- O2 Si1 in C2, monoclinic, -2.4% biaxial strain in (010), no Poisson relaxation: DFT-PBEsol lowest optical phonon at the zone centre (negative if imaginary) 39.15 cm⁻¹
- orthorhombic ZnAs, ε_[010] = -2.4%, uniaxial: DFT-PBEsol lowest optical phonon at the zone centre (negative if imaginary) 48.30 cm⁻¹, mean lattice thermal conductivity at 300 K 2.702 W/(m K), mean lattice thermal conductivity at 300 K with a single isotope of each element 2.713 W/(m K); vs experiment: unstrained ZnAs (Pbca): thermal conductivity 2 W/(m K) (295 K, total conductivity measured at 2-400 K)
- Pt1 S4 Se2 Sn2 in C2/m, monoclinic, -1% isotropic strain within the (100) plane: r²SCAN+D3(BJ) lowest optical phonon at the zone centre (negative if imaginary) 57.03 cm⁻¹
- Ag4 Sc1 Y1 in C2/m, monoclinic: SevenNet-0 (machine-learned potential) lowest optical phonon at the zone centre (negative if imaginary) 69.32 cm⁻¹
- Ge2 Se1 Te1 in R3m, rhombohedral: r²SCAN+rVV10 lowest optical phonon at the zone centre (negative if imaginary) 52.48 cm⁻¹
- Ag2 Ga2 S1 Se1 Te2 in C2, monoclinic, +1% biaxial strain in (001), no Poisson relaxation: MACE-MPA-0 (machine-learned potential) lowest optical phonon at the zone centre (negative if imaginary) 23.61 cm⁻¹
- CsNaMoCl6 in P312, -2.4% biaxial strain in the (0001) plane: MACE-MPA-0 (machine-learned potential) lowest optical phonon at the zone centre (negative if imaginary) 22.67 cm⁻¹
- ZnNbF6 in P312, at 10 GPa: SevenNet-l3i5 (machine-learned potential) lowest optical phonon at the zone centre (negative if imaginary) 81.11 cm⁻¹
- As1 Ca2 Mg2 P3 Sr2 in Cm, monoclinic, strained +0.75% in shear between [001] and [010]: MACE-MPA-0 (machine-learned potential) lowest optical phonon at the zone centre (negative if imaginary) 70.20 cm⁻¹
- HfZrPt2Ga4 in Amm2: DFT-r2SCAN lowest optical phonon at the zone centre (negative if imaginary) 77.05 cm⁻¹
- Mo1 Ni1 in P4/nmm, tetragonal: DFT-PBEsol lowest optical phonon at the zone centre (negative if imaginary) 53.87 cm⁻¹
- In4P3As in P3m1, +2.4% uniaxial strain along [0001]: PET-MAD-S 1.6 (machine-learned potential) lowest optical phonon at the zone centre (negative if imaginary) 42.66 cm⁻¹
- SrCaZnAs2 in Cmc21, -0.8% biaxial strain in the (100) plane: DFT-r2SCAN lowest optical phonon at the zone centre (negative if imaginary) 78.41 cm⁻¹
- Pt2 S2 Se4 Ti1 in P3m1, trigonal, at 4 GPa: r²SCAN+D3(BJ) lowest optical phonon at the zone centre (negative if imaginary) 37.74 cm⁻¹
- Br3 Ca1 K1 in Cmcm, orthorhombic, -0.75% isotropic strain within the (001) plane: DFT-r2SCAN lowest optical phonon at the zone centre (negative if imaginary) 41.89 cm⁻¹
- Cu2HgGeSe2Te2 in Fmm2, +1.6% biaxial strain in the (010) plane: PET-OMAD-S (machine-learned potential) lowest optical phonon at the zone centre (negative if imaginary) 28.78 cm⁻¹